First-principles data

Calculations on InTiVI₆ (C2, monoclinic) with r2SCAN+U+rVV10 yield a sizes of spin moments (with spin-orbit coupling, Ti) of 1.02 μB, a sizes of spin moments (with spin-orbit coupling, V) of 2.68 μB and a net spin moment (with spin-orbit coupling) of 4.01 μB per formula unit. With r2SCAN+rVV10, we obtain for AgIO2F2 (Cmcm) a formation energy of -0.9 eV/atom. With r2SCAN, we obtain for Rb₂Cd₃(SO₄)₃(OH)₂·2H₂O (Cmc2₁, orthorhombic) a mean Bader basin volume (Rb) of 26.6 Å³, a mean Bader basin volume (Cd) of 14.8 Å³, a mean Bader basin volume (H) of 2.0 Å³, a mean Bader basin volume (S) of 3.5 Å³ and a mean Bader basin volume (O) of 16.4 Å³. Calculations on ZnO (I4cm, tetragonal) with r2SCAN yield a volume of 13 Å³/atom. When ZnO (P63mc) is measured, the volume is 11.90 Å³/atom (298 K, diffraction). Calculations on Cs₄OBr₂ (I4/mmm, tetragonal) with r2SCAN+rVV10 yield a mean Bader basin volume (Cs) of 38.7 Å³, a mean Bader basin volume (O) of 18.0 Å³ and a mean Bader basin volume (Br) of 49.1 Å³. Calculations on GdBiO₃ (R-3, rhombohedral) with r2SCAN yield an elastic constant (C11) of 167 GPa, an elastic constant (C12) of 96.0 GPa, an elastic constant (C13) of 36.9 GPa, an elastic constant (C33) of 78.7 GPa, an elastic constant (C44) of 40.5 GPa and an elastic constant (C14) of -13.0 GPa. With r2SCAN, we obtain for NiGe₂ (Cmce, orthorhombic) a bulk modulus of 124 GPa. Calculations on HfNi₂P₂ (P-3m1, trigonal) with r2SCAN (remark: metallic, and in good metals electrons carry most of the heat) yield an electronic thermal conductivity by Wiedemann Franz at 300 K of 33 W/(m K), a bulk over shear modulus of 2.23, a longitudinal sound speed of 5.74 km/s, a transverse sound speed of 3.04 km/s, a mean sound speed of 3.40 km/s, a Debye temperature of 419 K and a minimum lattice thermal conductivity of 1.1 W/(m K).